Task: estimate the PET-OMat-S (machine-learned potential) result for phosphorus-site boron in SrScP (P4/nmm) (1/8 substitution).
Answer: ΔE$_{sub}$ 3.01 eV

Q: What does DD-RSH-CAM give for a neutral vacant aluminum site (site 1 of 2) in ordered In$_{0.2}$Al$_{0.8}$N (Imm2) (calculated in a cell of 50 atoms) (remark: doubtful)?
A: The calculated largest spacing between adjacent energy levels near the Fermi level is 1.852 eV.
As measured, In0.2Al0.8N (alloy, P63mc) has a band gap of 4.44 eV (film, in the basal plane, 300 K, spectroscopic ellipsometry).